Computed values

* TiGeO4 [Pmmm, orthorhombic], +2% [100] uniaxial strain, lateral dimensions fixed: PW91 calculated band gap 1.14 eV
* MnNi [P-6m2, hexagonal]: DFT-r2SCAN (remark: not the ground state; doubtful) calculated band gap 0.00 eV [measured: MnNi (L1_0, P4/mmm): band gap = 0 eV (a metal, no gap)]
* K2TeO3 [P-3, trigonal], -4.5% (0001) biaxial strain: HSE06@PBE calculated band gap 4.70 eV
* Ti8Mo4CN3 [P-3m1], at 16 GPa: DFT-r2SCAN calculated band gap 0.00 eV
* ilmenite-type ZnSnO3 [R-3]: PBE0@PBE calculated band gap 4.16 eV [measured: band gap = 3.7 eV (powder, optical absorption)]
* ZrS2, sheet, +1% biaxial strain in its plane: DFT (LDA) calculated band gap 1.04 eV
* SnHfO4 [P-421m, tetragonal], uniaxial [110] strain of -1.5%: HSE06@PBE calculated band gap 4.50 eV
* In2Al3P4As [R3m], on the lattice of Ga2Al3P4As: DFT-r2SCAN calculated band gap 1.45 eV
* NiFe [P4/nmm, tetragonal], +1% (110) biaxial strain: DFT-r2SCAN calculated band gap 0.00 eV
* orthorhombic NiGe: DFT-PBE calculated band gap 0.00 eV
* Ge2Bi2Te5 [Cm, monoclinic], +2% (010) biaxial strain: HSE06@PBE (remark: doubtful: the k-points may have missed a band edge, or a crossing of bands) calculated band gap 0.61 eV
* cubic HfO2 [Fm-3m]: GW (G0W0@PBE) calculated band gap 5.51 eV [measured: HfO2 (phase not stated): band gap = 5.8 eV]
* Al4TeSeS2 [P3m1, trigonal]: DFT-HSE06 calculated band gap 1.05 eV
* scheelite ThGeO4, -0.75% (001) biaxial strain: DFT-PBEsol calculated band gap 4.14 eV
* Cd5HgS2Se4 [P3m1], +2.4% biaxial strain in the (0001) plane: DFT-r2SCAN calculated band gap 0.63 eV
* marcasite-type OsP2 [Pnnm, orthorhombic]: GW (G0W0@PBE) (remark: doubtful: the step to a band edge, which was taken from another method's bands, may not hold here) calculated band gap 0.97 eV [measured: optical gap = 1.2 eV (at 300 K, by optical reflectance, on a polycrystal)]
* fluorite CdF2 [Fm-3m, cubic]: HSE06@PBE calculated band gap 5.09 eV [measured: band gap = 8.0 eV (approximate)]
* Ta3NbO10 [Pm]: PBE+U calculated band gap 1.92 eV
* Mn6SnBi [P-6m2, hexagonal], -3% (11-20) biaxial strain: DFT (LDA) calculated band gap 0.00 eV
* AgBiPCl [Pmn21, orthorhombic], uniaxial [100] strain of +0.75%: DFT-PBE calculated band gap 0.70 eV
* orthorhombic LiMnO2, +1.5% (010) biaxial strain: DFT-HSE06 calculated band gap 2.80 eV
* WMo2Si6 [C222], +1% uniaxial strain along [100]: DFT-HSE06 (remark: doubtful: the step to a band edge, which was taken from another method's bands, may not hold here) calculated band gap 0.41 eV
* cubic PbZrO3: DFT-PBEsol calculated band gap 2.35 eV
* Na2SrSnO4 [P-6m2, hexagonal], uniaxial [0001] strain of -0.8%: GW (G0W0@PBE) calculated band gap 1.83 eV